Calculated properties

GGA-PBEsol predicts that tetragonal Mo8C3P in P422 has a mean atomic volume of 12.1 Å^3/atom.

PET-OMat-S+D3(BJ) (machine-learned potential) predicts that trigonal H2P2ZrO6 in P-3 has a mean atomic volume of 12.4 Å^3/atom. As measured, H2P2ZrO6 (P-3m1) has a volume of 12.89 Å³/atom (diffraction).